1. rhombohedral La2ZnCrO6 (lanthanum zinc chromium oxide) in R-3, (11-20) facet, 5.5 Å film: HSEsol calculated band gap 3.02 eV
2. K4ZnSb2 in R-3m, (11-20) surface, 11.9 Å film: HSE12 calculated band gap 1.32 eV
3. monoclinic magnesium molybdate (MgMoO4) in C2/c: HISS calculated band gap 5.42 eV [expt.: MgMoO4 (C2/m): band gap 4.97 eV (single crystal, optical absorption edge)]
4. PtTe, (101) film, about 14 Å thick, with O for the outermost Te: HSE06 hybrid DFT calculated band gap 0.74 eV
5. BaCa2Br6 in P-31m, (11-20) surface, 14.7 Å film: WC calculated band gap 4.36 eV
6. cubic PdTl2Br6 (palladium thallium bromide) in Fm-3m: HSE06 hybrid DFT calculated band gap 1.48 eV
7. tetragonal BaSr2In3 intermetallic in P4/mmm, (101) facet, 7.7 Å film: HSE12s calculated band gap 0.00 eV
8. L10 VPt, (110) facet, 17.0 Å film: r2SCAN+SOC calculated band gap 0.00 eV
9. triclinic Ge1 Se2 Sn1 Te2 in P1: HLE16 calculated band gap 0.80 eV
10. tetragonal Mn5ZnGa4 intermetallic in P4/mmm, (101) facet, 7.9 Å film: DFT (PBEsol) calculated band gap 0.00 eV
11. monoclinic YNiZn3 intermetallic in P21/m, (010) facet, 6.0 Å film: HSE12s calculated band gap 0.00 eV
12. monoclinic Cu2 Sb1 Te3 in Cc: HSE06 hybrid DFT calculated band gap 0.00 eV
13. monoclinic WPt3Ni intermetallic in C2/c, (001) facet, 8.8 Å film: HSE06 hybrid DFT calculated band gap 0.00 eV
14. monoclinic Ga4 In2 S3 Te3 in Cm: r2SCAN+D3(BJ) calculated band gap 1.53 eV
15. hcp barium metal in P63/mmc: HSE06 hybrid DFT calculated band gap 0.00 eV [expt.: Ba (phase not stated): band gap 0 eV (metallic, no gap)]
16. tetragonal HfZrNb2Sn2 intermetallic in I4mm: r2SCAN+SOC calculated band gap 0.00 eV
17. monoclinic Rb2AuCuTe2 (rubidium gold copper telluride) in C2/m, (010) facet, 8.1 Å film: HISS+SOC calculated band gap 0.85 eV
18. tetragonal CaZnPtGe2 (calcium zinc platinum germanide) in I-4m2, (100) facet, 6.2 Å film: HSE06 hybrid DFT calculated band gap 0.00 eV
19. TaTiW2Mo2 in I4/mmm: DFT (PBEsol) calculated band gap 0.00 eV
20. rhombohedral MgHfAs2 (magnesium hafnium arsenide) in R-3m, (11-20) facet, 9.5 Å film: r2SCAN+D3(BJ) calculated band gap 0.00 eV
21. trigonal Sr2PtSn6 intermetallic in P-3m1, (0001) facet, 6.0 Å film: HSE06 hybrid DFT calculated band gap 0.00 eV
22. ScWO4 in Cmmm, (010) surface, 13.9 Å film: HSE06 hybrid DFT calculated band gap 0.00 eV
23. CsRu2AsP in Cmcm: HSE06 hybrid DFT calculated band gap 0.00 eV
24. Be3Mn4Si3O12Se in P-43n: HSE06 hybrid DFT (remark: not the ground state) calculated band gap 4.01 eV
25. SrSiO3 in R-3m: DFT (PBEsol) calculated band gap 4.48 eV
26. hexagonal Ta2VFe3 intermetallic in P63/mmc: PBEsol+DMFT calculated band gap 0.00 eV
27. monoclinic CsNaZnS2 (cesium sodium zinc sulfide) in C2/c: DFT-LDA calculated band gap 2.19 eV
28. tetragonal C1 N1 Ti2 W2 in I-4m2: HSE06 hybrid DFT calculated band gap 0.00 eV
29. tetragonal MgLaRhSi2 (magnesium lanthanum rhodium silicide) in I-4m2, (100) facet, 6.2 Å film: HISS calculated band gap 0.00 eV
30. tetragonal CdSn4Se5 (cadmium tin selenide) in I4/m, (100) facet, 18.6 Å film: DFT (PBEsol) (remark: doubtful: the cells may differ in a second way, such as a distortion that only some of them made, so their differences needn't come from the stated change) calculated band gap 0.17 eV
31. orthorhombic Ge1 O1 Sr3 in Pnma: r2SCAN+D3(BJ)-ATM calculated band gap 0.60 eV
32. Hf2In5 in P4/mbm: TASK calculated band gap 0.00 eV